First-principles data

[r2SCAN] Rb3OsS4 (I4/mmm, tetragonal): cell volume per atom = 29.8 A^3/atom
[PBEsol] ordered In0.2Ga0.4Al0.4P (I-4m2, tetragonal): frequency of the lowest Γ-point optical mode (negative values denote imaginary frequencies) = 64.39 cm^-1
[M06-2X] Zr2PtS6 (P-31m, trigonal), -1% (0001) biaxial strain: E_onset (α = 10 μm⁻¹) = 4.641 eV, optical reflectivity at a wavelength of 589 nm = 20.45 %, optical constant n at 589 nm = 2.651, imaginary refractive index (589 nm) = 0.000, optical constant n at 193 nm = 2.511, imaginary refractive index (193 nm) = 1.797
[SCAN] NbC (niobium monocarbide) (P-6m2, hexagonal), +1.6% strain applied along the [0001] axis: near-Fermi-level density of states (DOS, window half-width ≈ 0.2 eV) = 0.806 states/eV per atom, average electron speed at the Fermi level = 3.710 10⁵ m/s
[rVV10] C20H14N2 (P-1, triclinic), at 2 GPa (remark: doubtful: the cell isn't fully relaxed): electron effective mass = 2.48 m_e
[GW (G0W0@PBE)] rock salt rubidium fluoride (Fm-3m, cubic), +2% strain applied along the [001] axis: calculated lowest direct band-gap energy E_dir = 9.105 eV; vs experiment: unstrained RbF (Fm-3m): band gap = 10.3 eV
[HSE06] Au2CuIn (I4/mmm): cell volume per atom = 17.2 A^3/atom
[r2SCAN] TiZnPt10P2 (I4/mmm, tetragonal): cell volume per atom = 15.1 A^3/atom
[HSE06] Ga2AlP3 (F222, orthorhombic) (remark: doubtful: it includes the strain energy of another functional's geometry): enthalpy of formation = 0.02 eV/atom
[DD-RSH-CAM] C6H10Cl4N4Pd (P-1, triclinic), at 1.5 GPa: calculated VBM–CBM gap = 5.80 eV
[r2SCAN] Pt4NiCu5 (P4/mmm, tetragonal), fixed Pt4AuCu5 cell: near-Fermi-level density of states (DOS, window half-width ≈ 0.2 eV) = 0.894 states/eV per atom, degree of spin polarisation around EF = -29.62 %, maximum local spin moment = 0.538 μ_B
[r2SCAN] CaSbAsO6 (P312, trigonal): arithmetic mean of the Voigt and Reuss shear moduli = 64.06 GPa, VRH Young's modulus = 163.4 GPa, elastic stiffness c11 = 293.3 GPa, elastic stiffness c12 = 127.5 GPa, elastic stiffness c13 = 58.81 GPa
[PET-OMat-S (machine-learned potential)] La2Fe2SiGe3 (P1): ΔE relative to the Pm configuration = 30.61 meV/atom
[CHGNet 0.3.0 (machine-learned potential)] Co2Ni9As (P4/mmm, tetragonal), biaxially strained by -2.4% in the (001) plane, cell otherwise fixed: energy relative to the unstrained structure = 15.22 meV/atom, average in-plane stress (σxx + σyy)/2 (tensile > 0) = -9.918 GPa
[MS-B86bl] Sc3Se2S (Immm, orthorhombic) (remark: doubtful: it includes the strain energy of another functional's geometry): enthalpy of formation = -1.66 eV/atom
[PBEsol] ordered CuIn2.5Ga0.5P2S2 (I-42m, tetragonal): cell volume per atom = 22.4 A^3/atom
[rVV10] ZnNi5 (Cmmm, orthorhombic) (remark: without LO-TO splitting): highest-frequency Γ mode without LO–TO splitting = 274 cm^-1
[HSE06] NaTiSe4 (P21/c), +3% biaxial strain in the (010) plane: cell volume per atom = 26.2 A^3/atom; vs experiment: unstrained NaTiSe4 (P21/c): volume = 23.86 Å³/atom (diffraction)
[PBEsol] Rh3GaC (Pm-3m): cell volume per atom = 12.7 A^3/atom
[LDA] CsAlSe2 (C2/c, monoclinic): mh* (harmonic average over directions) = 1.446 m_e
[HSE06] Ti3W3C4 (P3m1, trigonal): cell volume per atom = 12.1 A^3/atom
[r2SCAN] ordered SnTe0.5Se0.5 (P-6m2, hexagonal): cell volume per atom = 30.3 A^3/atom
[r2SCAN] ZrTiMoN3 (I4mm, tetragonal): unit-cell parameter a = 3.112 Å, lattice parameter c = 13.23 Å, D_calc = 7.183 g cm⁻³, mean nearest-neighbour distance = 2.122 Å
[PBEsol] Fe7Pd9 (I4/mmm, tetragonal), +0.5% (110) biaxial strain (remark: not the ground state): (110) out-of-plane strain = -0.470 %